{"formula": "Sn2TiO4", "sg": "P42/mbc", "case": "Si substituting for O (next to 1 Sn and 2 Ti), 1 in 16", "xc": "DSH", "calculated max. energy gap near EF [eV]": 1.566, "calculated gap between the highest occupied and lowest unoccupied levels [eV]": 1.566, "experiment": "Sn2TiO4 (P42/mbc): optical gap 1.5 eV (roughly, the onset of the photovoltage, at an unstated temperature, by surface photovoltage spectroscopy, on a powder)"}
{"formula": "MgTlO₆I", "sg": "#149", "case": "neutral He at an interstitial site, 27-atom supercell", "xc": "PBEsol+D3", "calculated max. energy gap near EF [eV]": 0.558, "calculated gap between the highest occupied and lowest unoccupied levels [eV]": 0.558}
{"formula": "CaIn₂O₄ (calcium indium oxide)", "sg": "#63", "case": "N-for-O substitution (next to 2 Ca and 3 In), sublattice concentration 1/16", "xc": "DD-PBE0", "calculated max. energy gap near EF [eV]": 2.584, "calculated gap between the highest occupied and lowest unoccupied levels [eV]": 2.584, "M_tot per cell [μB]": 1, "largest on-site spin moment [μB]": 0.707, "experiment": "undoped CaIn2O4 (orthorhombic, Pnma): band gap 3.88 eV (powder, diffuse reflectance)"}
{"formula": "antifluorite dimagnesium germanide", "xc": "HSE03", "calculated max. energy gap near EF [eV]": 0.387, "calculated gap between the highest occupied and lowest unoccupied levels [eV]": 0.387, "experiment": "band gap 0.54 eV (antifluorite, 298 K)"}
{"formula": "Li2CrO2F", "sg": "P-3m1", "case": "neutral F vacancy, 24-atom cell", "xc": "HSE06", "remark": "not the ground state", "calculated max. energy gap near EF [eV]": 2.689, "calculated gap between the highest occupied and lowest unoccupied levels [eV]": 1.017, "M_tot per cell [μB]": 13, "largest on-site spin moment [μB]": 2.620}
{"formula": "GdH₂O₂Cl", "sg": "#11", "case": "Zr-for-Gd substitution, sublattice concentration 1/4", "xc": "DD-PBE0", "remark": "doubtful: the result may owe much to the strain of another method's geometry", "calculated max. energy gap near EF [eV]": 4.385, "calculated gap between the highest occupied and lowest unoccupied levels [eV]": 2.503}
{"formula": "NiHgF₆", "sg": "#148", "case": "neutral Li at an interstitial site, 32-atom supercell", "xc": "HSE06", "calculated max. energy gap near EF [eV]": 1.891, "calculated gap between the highest occupied and lowest unoccupied levels [eV]": 0.125, "M_tot per cell [μB]": 1, "largest on-site spin moment [μB]": 0.421}
{"formula": "Ba3Mg2Cu2Sb4", "sg": "P-3m1", "case": "Bi substituting for Sb (4-fold site), 1 in 16", "xc": "r2SCAN+D3(BJ)-ATM", "calculated max. energy gap near EF [eV]": 0.400, "calculated gap between the highest occupied and lowest unoccupied levels [eV]": 0.400}
{"formula": "In4GaNAs4", "sg": "I-4", "xc": "B3LYP", "calculated max. energy gap near EF [eV]": 0.546, "calculated gap between the highest occupied and lowest unoccupied levels [eV]": 0.546}
{"formula": "Mg₃Cd₂HgS₆", "sg": "#8", "case": "Cu-for-Cd substitution (site 2 of 2), sublattice concentration 1/6", "xc": "DD-RSH-CAM", "remark": "doubtful", "calculated max. energy gap near EF [eV]": 3.109, "calculated gap between the highest occupied and lowest unoccupied levels [eV]": 3.109}
{"formula": "WZ gallium monoarsenide", "xc": "r2SCAN+D3(BJ)", "calculated max. energy gap near EF [eV]": 1.091, "calculated gap between the highest occupied and lowest unoccupied levels [eV]": 1.091, "experiment": "GaAs (phase not stated): band gap 1.42 eV (298 K, direct, intrinsic)"}
{"formula": "wurtzite gallium monophosphide", "sg": "#186", "xc": "RS-DDH", "calculated max. energy gap near EF [eV]": 2.019, "calculated gap between the highest occupied and lowest unoccupied levels [eV]": 2.019, "experiment": "GaP (P63mc): band gap 2.19 eV (nanostructure, film, 10 K, photoluminescence excitation)"}
{"formula": "InGa₂TeSe₂", "sg": "#1", "case": "neutral Te vacancy (next to 3 Ga), 36-atom supercell", "xc": "HISS", "calculated max. energy gap near EF [eV]": 1.254, "calculated gap between the highest occupied and lowest unoccupied levels [eV]": 1.254}
{"formula": "HfZr₃S₄Se₄", "sg": "#143", "case": "P-for-S substitution (next to 1 Hf and 2 Zr), sublattice concentration 1/12", "xc": "r2SCAN+rVV10", "calculated max. energy gap near EF [eV]": 0.797, "calculated gap between the highest occupied and lowest unoccupied levels [eV]": 0.000}
{"formula": "SrWO₄ (strontium tungsten oxide)", "sg": "#15", "case": "Sc-for-Sr substitution, sublattice concentration 1/4", "xc": "WC", "remark": "doubtful: the moment doesn't fit the electron count, so bands are partly filled on this k-mesh", "calculated max. energy gap near EF [eV]": 3.304, "calculated gap between the highest occupied and lowest unoccupied levels [eV]": 0.000}
{"formula": "ordered ZnS₀.₆Te₀.₄", "sg": "#160", "case": "Cl-for-S substitution (site 3 of 3), sublattice concentration 1/12", "xc": "HSE06", "calculated max. energy gap near EF [eV]": 0.991, "calculated gap between the highest occupied and lowest unoccupied levels [eV]": 0.000}
{"formula": "ScAgH₄Cr₂O₁₀", "sg": "#2", "case": "neutral O vacancy (site 3 of 5), 36-atom supercell", "xc": "HSE06", "remark": "doubtful", "calculated max. energy gap near EF [eV]": 2.208}
{"formula": "ordered In₀.₃₇₅Ga₀.₆₂₅P", "sg": "#8", "case": "neutral P-on-Ga antisite (site 2 of 5), 48-atom supercell", "xc": "HSE06", "calculated max. energy gap near EF [eV]": 0.490, "calculated gap between the highest occupied and lowest unoccupied levels [eV]": 0.490}
{"formula": "Cu₆TaVTe₈", "sg": "#115", "case": "Sb-for-Te substitution (next to 3 Cu and 1 V), doped with 12.5% antimony", "xc": "PBEsol", "calculated max. energy gap near EF [eV]": 0.429, "calculated gap between the highest occupied and lowest unoccupied levels [eV]": 0.000}
{"formula": "Pb₄Hf₂Ti₂SeO₁₁", "sg": "#1", "case": "well-separated dopants", "xc": "PBEsol", "calculated max. energy gap near EF [eV]": 2.511, "calculated gap between the highest occupied and lowest unoccupied levels [eV]": 2.511}
{"formula": "Cd₂HgZn₂Te₅", "sg": "#8", "case": "neutral Cd vacancy (site 2 of 2), 30-atom supercell", "xc": "EV93", "calculated max. energy gap near EF [eV]": 0.778, "calculated gap between the highest occupied and lowest unoccupied levels [eV]": 0.000}
{"formula": "YInZnS₃", "sg": "#63", "xc": "HISS", "calculated max. energy gap near EF [eV]": 2.858, "calculated gap between the highest occupied and lowest unoccupied levels [eV]": 2.858}
{"formula": "Sr₃Hf₂O₇", "sg": "#68", "case": "P-for-O substitution (site 2 of 3), sublattice concentration 1/14", "xc": "r2SCAN", "calculated max. energy gap near EF [eV]": 3.427, "calculated gap between the highest occupied and lowest unoccupied levels [eV]": 0.000}
{"formula": "KAgCdSe₂", "sg": "#2", "xc": "SOGGA11", "calculated max. energy gap near EF [eV]": 2.324, "calculated gap between the highest occupied and lowest unoccupied levels [eV]": 2.324}
{"formula": "Cd5HgSe4Te2", "sg": "Cm", "xc": "r2SCAN+rVV10", "calculated max. energy gap near EF [eV]": 0.506, "calculated gap between the highest occupied and lowest unoccupied levels [eV]": 0.506}
{"formula": "3R-copper(I) gallium oxide", "case": "Cr-for-Cu substitution, doped with 14.3% chromium", "xc": "DD-r2SCANH", "calculated max. energy gap near EF [eV]": 1.531, "calculated gap between the highest occupied and lowest unoccupied levels [eV]": 1.531, "M_tot per cell [μB]": 5, "largest on-site spin moment [μB]": 3.461, "experiment": "undoped CuGaO2 (R-3m): band gap 2.55 eV (powder, optical absorption)"}
{"formula": "Pb7S2Se2Te3", "sg": "C2/m", "case": "neutral Te-on-Se antisite, 42-atom cell", "xc": "r2SCANh", "calculated max. energy gap near EF [eV]": 1.103, "calculated gap between the highest occupied and lowest unoccupied levels [eV]": 1.103}
{"formula": "chalcopyrite copper indium ditelluride", "case": "Sb-for-Te substitution, sublattice concentration 1/16", "xc": "HSE06", "calculated max. energy gap near EF [eV]": 0.800, "calculated gap between the highest occupied and lowest unoccupied levels [eV]": 0.000, "experiment": "undoped CuInTe2 (chalcopyrite, I-42d): band gap 0.96 eV (300 K)"}
{"formula": "CaInO₂Cl", "sg": "#12", "case": "neutral O vacancy (next to 1 Ca and 3 In), 30-atom supercell", "xc": "r2SCAN", "calculated max. energy gap near EF [eV]": 2.142, "calculated gap between the highest occupied and lowest unoccupied levels [eV]": 2.142}
{"formula": "InAl₅As₂Sb₄", "sg": "#156", "case": "Si-for-Sb substitution (site 3 of 4), sublattice concentration 1/12", "xc": "r2SCAN+SOC", "calculated max. energy gap near EF [eV]": 0.297, "calculated gap between the highest occupied and lowest unoccupied levels [eV]": 0.000}
{"formula": "CuAlSnSe₄", "sg": "#82", "case": "Br-for-Se substitution, sublattice concentration 1/20", "xc": "HSE06", "calculated max. energy gap near EF [eV]": 0.781, "calculated gap between the highest occupied and lowest unoccupied levels [eV]": 0.781, "M_tot per cell [μB]": 1, "largest on-site spin moment [μB]": 0.202, "experiment": "undoped CuAlSnSe4 (tetragonal): band gap 1.9 eV"}
{"formula": "MnCl₂Br₂", "sg": "#2", "case": "Bi-for-Mn substitution, sublattice concentration 1/6", "xc": "DD-r2SCANH", "remark": "doubtful", "calculated max. energy gap near EF [eV]": 1.009, "calculated gap between the highest occupied and lowest unoccupied levels [eV]": 1.009}